First-principles data

With DFT (PBEsol), we obtain for Ga2AlPAs2 (space group P3m1) (-1% biaxial strain in the (0001) plane) a calculated minimum direct band gap of 0.802 eV.
Calculations on CsSrCl3 (space group Cm) with PBE0@PBE yield a calculated minimum direct band gap of 7.352 eV.
Experimentally, CaCd2P2 (P-3m1) at ambient pressure has a band gap of 1.58 eV (powder, photoluminescence). Calculations on CaCd2P2 (space group P-3m1) (at 6 GPa) with hybrid DFT (HSE06) yield a calculated band gap of 1.88 eV.
With DFT (PBE), we obtain for Ga5ScN6 (space group R3) (on the lattice of Ga5AlN6) a harmonic mean of the directional hole effective masses of 0.624 m_e.
Calculations on ReRu (space group P3m1) with DFT (PBEsol) yield a DOS within ~0.2 eV of E_F of 0.750 states/eV per atom.
Calculations on LaCrO2S (space group P4/mmm) with DFT (r2SCAN) (remark: not the ground state) yield a calculated band gap of 0.00 eV.
With SevenNet-l3i5 (machine-learned potential), we obtain for CaTaO3 (space group I4/mcm) a frequency of the lowest Γ-point optical mode (negative values denote imaginary frequencies) of -128.2 1/cm.
Calculations on ScInAl2N4 (space group Pm) (+0.5% biaxial strain in the (100) plane) with SevenNet-l3i5+D3(BJ) (machine-learned potential) yield a mean atomic volume of 12.5 Å³/atom.
Calculations on Lu2Se3 (space group R-3c) with HSE06@PBE yield a calculated band gap of 2.91 eV.
With PBE+U, we obtain for Ba2MnAlO5 (space group Imma) a maximum local spin moment of 4.030 μB.
When unstrained LaScO3 (perovskite, Pnma) is measured, the density is 5.786 g/cm³ (from unit-cell volume). Calculations on LaScO3 (space group P63/mmc) (+2% uniaxial strain along [0001]) with DFT (PBEsol) yield a cell parameter a of 3.713 Å, a c-axis lattice parameter of 12.47 Å, a calculated density of 5.172 g/cm^3, an average distance from each atom to its closest neighbor of 2.133 Å, a shortest Sc–neighbor distance in the first coordination shell of 2.041 Å and a largest Sc–ligand distance in the first coordination shell of 2.144 Å.
With PET-OMat-S (machine-learned potential), we obtain for Ge3SiO8 (space group Cmmm) (+1.5% biaxial strain in the (100) plane) a strain energy per atom of 7.615 meV/atom and an average in-plane stress (σ_xx + σ_yy)/2 (tensile > 0) of 8.417 GPa.
Calculations on Mn3Co6Ga2Si (space group I4/mmm) (+1% biaxial strain in the (001) plane) with MACE-MPA-0 (machine-learned potential) yield a strain energy per atom of 1.531 meV/atom and an average in-plane stress (σ_xx + σ_yy)/2 (tensile > 0) of 2.138 GPa.
Calculations on Cu8SbAs3 (space group Amm2) with DFT (PBEsol) yield a DOS within ~0.4 eV of E_F of 0.312 states/eV per atom.
With DFT (r2SCAN), we obtain for rhombohedral BiAlO3 a calculated band gap of 3.38 eV.
With DFT (r2SCAN), we obtain for SiSn (space group R-3m) a mean atomic volume of 27.1 Å³/atom.
With DFT (PBE), we obtain for a two-dimensional structure of TiS2 (on the lattice of SnS2) an average distance from each atom to its closest neighbor of 2.497 Å, a z_max − z_min of the atomic positions of 2.586 Å and an average nearest-neighbor distance at the 6-coordinate Ti site of 2.497 Å.
Calculations on Y3Sc2InN6 (space group Pm) with PET-MAD-S 1.6+D3(BJ) (machine-learned potential) (remark: without LO-TO splitting) yield an ω_max(Γ) of 627 1/cm.
Calculations on PbCd4Se5 (space group Imm2) with DFT (LDA) yield a harmonic mean of the directional hole effective masses of 2.585 m_e.
Calculations on InGa2Al2Sb5 (space group Imm2) (-2% biaxial strain in the (100) plane) with SCAN yield a calculated band gap of 0.32 eV.
With DFT (PBE), we obtain for K2Na3Ag3Se4 (space group Cm) (-2% biaxial strain in the (001) plane) a largest Se–ligand distance in the first coordination shell of 2.864 Å and an out-of-plane strain normal to (001) of 1.496 %.
With SevenNet-l3i5 (machine-learned potential), we obtain for SnSi3C4 (space group Amm2) (-0.8% uniaxial strain along [100]) a strain energy per atom of 0.721 meV/atom and a σ (uniaxial, tension positive) of -2.454 GPa.
With DFT (PBEsol), we obtain for VCr2O6 (space group P-421m) a net magnetization of 0.56 μB/atom.
In the lab, unstrained PbGeO3 (R-3) shows a volume of 17.08 Å³/atom (293 K, diffraction). Calculations on PbGeO3 (space group Cm) (+2% uniaxial strain along [100]) with PET-OMAD-S (machine-learned potential) yield a mean atomic volume of 15.5 Å³/atom.